1. Ge5In2Sn3Sr4Zn6 (No. 42): HISS calculated band gap 0.0 eV
2. LiNCO (R-3): HSE06+D3(BJ) calculated band gap 6.5 eV
3. K2O4U (No. 139), biaxially strained by +3% in the (100) plane, cell otherwise fixed: optB86b-vdW calculated band gap 2.0 eV
4. AgInSn (R3m): DFT-LDA calculated band gap 0.0 eV
5. PtSe2Te2Ti (No. 164): HSE12 calculated band gap 0.0 eV
6. O4Pb3 (No. 55), at a pressure of 9 GPa: BEEF-vdW calculated band gap 1.0 eV; vs measured: O4Pb3 (red lead, P42/mbc) at ambient pressure: band gap = 2.14 eV
7. Ag2K2S4Ti (No. 21), 100% unlike-species pairs, C222 ordering: r2SCAN0 calculated band gap 3.4 eV
8. 2H-AsIn, shear strain of +6.75% between the [0001] and [1-100] directions: r2SCAN0 (remark: doubtful) calculated band gap 1.2 eV; vs measured: AsIn (wurtzite, P63mc): band gap = 0.44 eV (nanostructure, 300 K, polarized photocurrent spectroscopy)
9. Ir5Ge2Si3 (P2/m), at 4.5 GPa: DFT-LDA calculated band gap 0.0 eV
10. B4Ta3Ti (No. 25), -1.2% uniaxial deformation along [001]: DFT (r2SCAN) calculated band gap 0.0 eV
11. Hf4InSn (Cmmm): DFT (r2SCAN) calculated band gap 0.0 eV
12. Br6CdSi (No. 148): hybrid DFT (HSE06) calculated band gap 2.2 eV